Computed values

Formula; Symmetry; Case; Functional; Curie temperature by the fit to orders [K]; lab value
cubic Rb2NiVCl6; No. 225; transition: Curie; r2SCAN+U fit to orders, Monte Carlo; 102; -
trigonal Ac2NiMnO6; No. 164; -; r2SCAN+U fit to orders, Monte Carlo; 234; -
perovskite SmTiO3; -; -; r2SCAN fit to orders, Monte Carlo; 111; -
rhombohedral Ac2NiVO6; No. 148; transition: Curie; r2SCAN+U fit to orders, Monte Carlo; 62; -
Ni2Mn3F10; C2/m; transition: Curie; r2SCAN+U fit to orders, Monte Carlo; 80; -
orthorhombic iron(II,III) oxide (Fe3O4); No. 74; transition: Curie; r2SCAN+U fit to orders, Monte Carlo; 682; Fe3O4 (magnetite): Curie temperature = 858 K (ferrimagnetic ordering temperature)
orthorhombic V2O3F; No. 38; transition: Curie; r2SCAN+U fit to orders, Monte Carlo; 218; -
YMo3O6; R3; transition: Curie; r2SCAN+U fit to orders, Monte Carlo; 183; -
rhombohedral NbV3O6; No. 146; transition: Curie; r2SCAN+U fit to orders, Monte Carlo; 386; -
cubic RbMnCrF6; No. 216; transition: Curie; r2SCAN fit to orders, Monte Carlo; 79; -
monoclinic Ac2CoMnO6; No. 12; -; r2SCAN+U fit to orders, Monte Carlo; 361; -
cubic Mn3CrO6; No. 206; transition: Curie; r2SCAN+U fit to orders, Monte Carlo; 112; -
CoMnPdF6; P312; transition: Curie; r2SCAN+U fit to orders, Monte Carlo; 213; -
monoclinic CoFe3O6; No. 8; transition: Curie; r2SCAN+U fit to orders, Monte Carlo; 607; -
monoclinic lanthanum nickel manganite; -; transition: Curie; r2SCAN+U fit to orders, Monte Carlo; 271; Curie temperature = 288 K (roughly, by SQUID magnetometry, on a single crystal)
NiFe2TiO6; R3; transition: Curie; r2SCAN+U fit to orders, Monte Carlo; 192; -